Crystal & Space group & Case & Theory & Remark & Highest phonon wavenumber at q = 0 (without LO–TO splitting) [cm-1] & lab value \\
\hline
Ba$_{3}$HfTi$_{2}$O$_{9}$ (barium hafnium titanium oxide) & Cmm2, orthorhombic & - & MACE-MPA-0 (machine-learned potential) & without LO-TO splitting & 745 & - \\
MgZn$_{2}$HgSe$_{4}$ (magnesium zinc mercury selenide) & Pmm2, orthorhombic & (001)-plane biaxial strain: +1% & PBE & without LO-TO splitting & 287 & - \\
hexagonal-diamond Ge & P6$_{3}$/mmc, hexagonal & - & LDA & without LO-TO splitting & 297 & highest zone-centre phonon = 299 cm⁻¹ (4-layer polytype, powder, Raman) \\
ZnTiWO$_{6}$ (zinc titanium tungsten oxide) & Cm, monoclinic & - & PET-OMat-S+D3(BJ) (machine-learned potential) & without LO-TO splitting & 873 & - \\
ZrSe$_{2}$ (zirconium selenide) & - & two-dimensional crystal, uniaxial strain of +1.5% in the sheet plane, transverse to the shortest primitive vector & PET-MAD-S 1.6+D3(BJ) (machine-learned potential) & without LO-TO splitting & 254 & - \\
In4AsSb3 & P-4m2 & at 2 GPa & PET-OMAD-S (machine-learned potential) & without LO-TO splitting & 208 & - \\
tetragonal CsO$_{2}$ & I4/mmm, tetragonal & - & PBEsol & without LO-TO splitting & 1189 & highest zone-centre phonon = 1136 cm⁻¹ (single crystal, Raman) \\
Ni-Co-Cu-In compound NiCoCu$_{2}$In$_{2}$ & P$\bar{6}$m2, hexagonal & - & PET-OMat-S (machine-learned potential) & without LO-TO splitting & 223 & - \\
ordered Zn$_{0.75}$Hg$_{0.25}$Se & Pm, monoclinic & - & PET-OMat-S+D3(BJ) (machine-learned potential) & without LO-TO splitting & 227 & - \\
CsScCl4 & P42/nmc & - & PET-MAD-S 1.6 (machine-learned potential) & without LO-TO splitting & 427 & - \\
antifluorite Mg$_{2}$Pb & - & +1.5% uniaxial strain parallel to [001] & PBEsol & without LO-TO splitting & 205 & - \\
Be$_{2}$ZnCd$_{3}$O$_{6}$ (beryllium zinc cadmium oxide) & P1, triclinic & - & SevenNet-0+D3(BJ) (machine-learned potential) & without LO-TO splitting & 776 & - \\